formula & symmetry & method & calculated band-gap energy [eV] & observed \\
\hline
WC-type MoN & - & hybrid DFT (HSE06) & 0.0 & MoN (hexagonal, ordered, P63mc): band gap = 0 eV (a metal, no gap) \\
LaZr2Si & Cmcm & HISS & 0.0 & - \\
AgAlSe₂ & Pmn2₁, No. 31 & hybrid DFT (HSE06) & 0.8 & AgAlSe2 (I-42d): band gap = 2.55 eV \\
SnS₂ & Fd3̄m, No. 227 & TPSSh & 2.0 & SnS2 (2H, P-3m1): band gap = 2.2 eV (indirect) \\